According to HSE12s+SOC, the (110) surface of ScRu2Bi (Fm-3m) (4.5 Å film) (remark: doubtful: it includes the strain energy of another functional's geometry) has a surface energy of 1.6 J/m2.
According to r2SCAN, Lu substituting for Ca in scheelite-type CaMoO4 (I41/a) (12.5% Lu) has a net spin moment of the cell of 1 μB and a largest spin moment on one atom of 0.228 μB.
At the HLE16 level, the (110) surface plane of SnGa2Te (I-42d, tetragonal) (t_film = 6.5 Å) shows an electron affinity of 4.8 eV.
At the HSEsol level, the (100) surface plane of Zn4Th (I4/mmm, tetragonal) (t_film = 6.3 Å) (remark: doubtful: it includes the strain energy of another functional's geometry) shows a surface energy of 1.6 J/m2.
At the PBEsol level, the neutral H interstitial (H_i) in sulvanite-type copper vanadium selenide (periodic cell with 32 atoms) shows a largest shift of a host atom of 0.187 Å.
At the HISS level, LuLiSeS (P1, triclinic) shows a theoretical band gap of 3.0 eV.
According to PBEsol, Al4Ga2AuLa (P4/mmm, tetragonal) has a density of states within about 0.4 eV of the Fermi level of 0.260 states/eV per atom, a shear modulus (Hill average) of 42.27 GPa, a Young's modulus (Hill average) of 109.6 GPa, an elastic constant C11 of 122.1 GPa, an elastic constant C12 of 69.24 GPa and an elastic constant C13 of 71.06 GPa.
According to r2SCAN+D3(BJ), antimony(III) sulfide (P2_1/m, monoclinic) has a volume of 25 Å³/atom. When Sb2S3 (Pnma) is measured, the volume is 24.25 Å³/atom (diffraction).
At the r2SCAN level, the (010) surface of YScN2 (C2/m) (5.0 Å film) shows an ionization energy of 2.8 eV.
At the PBEsol level, AlCu5Co (I4mm, tetragonal) (remark: without LO-TO splitting) shows a top optical phonon of 302 cm-1.
According to BEEF-vdW, the (110) surface plane of Zn2CoSc3 (P4/mmm, tetragonal) (t_film = 6.8 Å) has a density of states within about 0.2 eV of the Fermi level of 0.985 states/eV per atom and a largest spin moment on one atom of 0.001 μB.
According to r2SCAN, Pb11SnAgCuNi6 (Pm, monoclinic) has a density of 11.06 g/cm³, a mean distance to the nearest neighbour of 2.694 Å, a lattice constant a of 7.725 Å, a lattice constant b of 4.396 Å, a lattice constant c of 13.15 Å and a β of the conventional cell of 100.9 °.
At the LDA level, the (10-10) surface plane of Al2GaAs3 (P6_3mc, hexagonal) (t_film = 10.4 Å) (remark: doubtful: it includes the strain energy of another functional's geometry) shows a surface energy of 0.8 J/m2.
According to HSE06, Mn incorporated on the Cu sublattice (MnCu) in CuSr2 (I4/mcm, tetragonal) (1 in every 8 substituted) has a substitution energy of 0.5 eV.
At the r2SCAN+rVV10 level, a 2D sheet of AlInCl6 (C2, monoclinic) (layer count 4) shows an electron affinity of 3.8 eV.
At the r2SCAN level, the (001) surface plane of TiErGe (P4/nmm, tetragonal) (t_film = 7.6 Å) shows a surface energy of 0.7 J/m2.
According to r2SCAN+D3(BJ), Sb substituting for Ta in TaNb2MoS8 (P-6m2) (1 in 4) (remark: doubtful: it includes the strain energy of another functional's geometry) has a substitution energy of 4.9 eV.
At the HISS level, the (100) surface plane of Zn8Ir (I4/mmm, tetragonal) (t_film = 12.2 Å) (remark: doubtful) shows a density of states within about 0.2 eV of the Fermi level of 0.259 states/eV per atom.
According to r2SCAN, In7Au2Ba3 (R-3m, rhombohedral) has a lattice constant a of 6.339 Å, a lattice constant c of 29.32 Å, a density of 7.858 g/cm³, a mean distance to the nearest neighbour of 3.098 Å and a shortest distance between two atoms of 2.854 Å.
According to r2SCAN+rVV10, a neutral Cu vacancy in CsLiCu2Br4 (I222) (32-atom cell) has a largest spin moment on one atom of 0.402 μB.
At the r2SCAN level, PdV (Pnma, orthorhombic) shows an energy of formation of -0.1 eV/atom.
According to PBEsol, hexagonal perovskite rubidium cobalt trichloride has a net moment of 0.6 μB/atom.
At the r2SCAN level, Sr substituting for Rb (site 3 of 3) in Rb3KZn2Sn2 (Pm) (1 in 12) shows a substitution energy of 0.0 eV.
At the HSE06 level, Si substituting for Al in Co3PtAl4 (P4/mmm) (1 in 16) shows a substitution energy of 0.6 eV.